{"formula": "ZnGaNO", "sg": "#29", "case": "P_N, sublattice concentration 1/8", "xc": "GGA-PBEsol", "calculated max. energy gap near EF [eV]": 1.055, "calculated electronic gap between occupied and empty levels [eV]": 1.055}
{"formula": "Pb8S5Se3", "sg": "#8", "case": "Sb_Se (site 3 of 3), doped with 11.1% antimony", "xc": "HSE", "calculated max. energy gap near EF [eV]": 0.700, "calculated electronic gap between occupied and empty levels [eV]": 0.000}
{"formula": "CuAlSeTe", "sg": "#9", "xc": "HSE", "calculated max. energy gap near EF [eV]": 2.160, "calculated electronic gap between occupied and empty levels [eV]": 2.160}
{"formula": "Rb2Cu2TiTe4", "sg": "C222", "case": "Zn substituting for Cu (site 2 of 2), 1 in 8", "xc": "PBE0", "remark": "doubtful", "calculated max. energy gap near EF [eV]": 0.921}
{"formula": "Sr2CuO2At", "sg": "R-3m", "case": "neutral Cu-on-At antisite, 42-atom cell", "xc": "GGA-PBEsol", "calculated max. energy gap near EF [eV]": 2.138, "calculated electronic gap between occupied and empty levels [eV]": 2.138}
{"formula": "CdZn3O4", "sg": "#6", "xc": "mBJ", "calculated max. energy gap near EF [eV]": 2.084, "calculated electronic gap between occupied and empty levels [eV]": 2.084, "lab value": "CdZn3O4 (alloy, P63mc): band gap 2.46 eV (film, near-band-edge luminescence)"}
{"formula": "In3GaAs4", "sg": "#8", "case": "Al_Ga (site 1 of 2), sublattice concentration 1/6", "xc": "HSE", "calculated max. energy gap near EF [eV]": 0.421, "calculated electronic gap between occupied and empty levels [eV]": 0.421, "lab value": "undoped In0.75Ga0.25As (alloy, F-43m): band gap 0.57 eV (12 K, band-to-band photoluminescence peak)"}
{"formula": "Ruddlesden-Popper Ba2ZrO4", "case": "Sr_Ba, sublattice concentration 1/10", "xc": "HSE12", "calculated max. energy gap near EF [eV]": 5.118, "calculated electronic gap between occupied and empty levels [eV]": 5.118}
{"formula": "Rb2OsF2Cl4", "sg": "#12", "case": "Os_Rb[0], 36-site supercell", "xc": "HSE", "remark": "doubtful", "calculated max. energy gap near EF [eV]": 1.283}
{"formula": "GaAl3As2Sb2", "sg": "#115", "case": "Sn_Ga, sublattice concentration 1/4", "xc": "r2SCAN-L", "calculated max. energy gap near EF [eV]": 0.909, "calculated electronic gap between occupied and empty levels [eV]": 0.000}
{"formula": "Sr3SSe2", "sg": "#71", "case": "Se_S[0], 30-site supercell", "xc": "r²SCAN", "calculated max. energy gap near EF [eV]": 2.665, "calculated electronic gap between occupied and empty levels [eV]": 2.665}
{"formula": "HgZn2SeTe2", "sg": "#6", "case": "Cd_Zn (site 4 of 4), doped with 12.5% cadmium", "xc": "HSE", "calculated max. energy gap near EF [eV]": 0.918, "calculated electronic gap between occupied and empty levels [eV]": 0.918}
{"formula": "Sr3GeSe4", "sg": "#31", "case": "V_Sr[0] (site 2 of 2), 32-site supercell", "xc": "r2SCAN+rVV10", "calculated max. energy gap near EF [eV]": 0.925, "calculated electronic gap between occupied and empty levels [eV]": 0.925}
{"formula": "Na2CdSiSe4", "sg": "#121", "case": "Se_i[0], 32-site supercell", "xc": "HSE", "calculated max. energy gap near EF [eV]": 2.519, "calculated electronic gap between occupied and empty levels [eV]": 2.519}
{"formula": "InGa5As6", "sg": "#115", "case": "Zn_Ga (site 3 of 3), sublattice concentration 1/20", "xc": "HSE", "calculated max. energy gap near EF [eV]": 0.901, "calculated electronic gap between occupied and empty levels [eV]": 0.000}
{"formula": "Li2UMo2O10", "sg": "#2", "xc": "HSE", "calculated max. energy gap near EF [eV]": 4.647, "calculated electronic gap between occupied and empty levels [eV]": 4.647}
{"formula": "K3NaCu2As2", "sg": "#6", "case": "Mg_Na, sublattice concentration 1/4", "xc": "HSE", "calculated max. energy gap near EF [eV]": 1.432, "calculated electronic gap between occupied and empty levels [eV]": 0.000}
{"formula": "AlB4N4As", "sg": "I-4m2", "xc": "LAK", "calculated max. energy gap near EF [eV]": 0.853, "calculated electronic gap between occupied and empty levels [eV]": 0.853}
{"formula": "AgGaSTe", "sg": "#9", "case": "In_Ga, sublattice concentration 1/8", "xc": "GGA-PBEsol", "calculated max. energy gap near EF [eV]": 0.464, "calculated electronic gap between occupied and empty levels [eV]": 0.464}
{"formula": "Ga3AlPAs3", "sg": "#25", "xc": "PBEsol+D3(BJ)", "calculated max. energy gap near EF [eV]": 0.975, "calculated electronic gap between occupied and empty levels [eV]": 0.975}
{"formula": "Cu2SiS3", "sg": "Cm", "case": "Cl substituting for S (next to 3 Cu and 1 Si), 1 in 18", "xc": "HSE", "calculated max. energy gap near EF [eV]": 1.022, "calculated electronic gap between occupied and empty levels [eV]": 1.022, "total magnetization of the cell [Bohr magnetons]": 1, "largest local magnetic moment (spin contribution) [Bohr magnetons]": 0.203, "lab value": "undoped Cu2SiS3 (phase not stated): band gap 2.56 eV"}
{"formula": "Sr3Bi2", "sg": "P-3m1", "case": "Ge substituting for Bi, 1 in 12", "xc": "r2SCAN0", "remark": "doubtful", "calculated max. energy gap near EF [eV]": 1.114}
{"formula": "molybdite (MoO3)", "case": "Gd_Mo, doped with 25% gadolinium", "xc": "DSH", "calculated max. energy gap near EF [eV]": 3.034, "calculated electronic gap between occupied and empty levels [eV]": 3.034, "total magnetization of the cell [Bohr magnetons]": 6, "largest local magnetic moment (spin contribution) [Bohr magnetons]": 6.937, "lab value": "undoped MoO3 (orthorhombic alpha-MoO3, Pnma): band gap 3.2 eV"}
{"formula": "CaLa2SnO6", "sg": "#148", "xc": "LDA", "calculated max. energy gap near EF [eV]": 3.962, "calculated electronic gap between occupied and empty levels [eV]": 3.962}